First-principles data

InBr [Cmcm]; revPBE+D3; volume 31.6 Å³/atom; vs experimental value: volume = 32.67 Å³/atom (diffraction)
CdI2-type VCl2 [P-3m1]; PBE+D3; volume 20.3 Å³/atom
CsErZnSe3 [Cmcm, no. 63]; LDA; volume 27.4 Å³/atom; vs experimental value: volume = 29.45 Å³/atom (153 K, diffraction)
YVO4 [I41/amd]; r²SCAN; volume 13.3 Å³/atom; vs experimental value: volume = 13.28 Å³/atom (diffraction)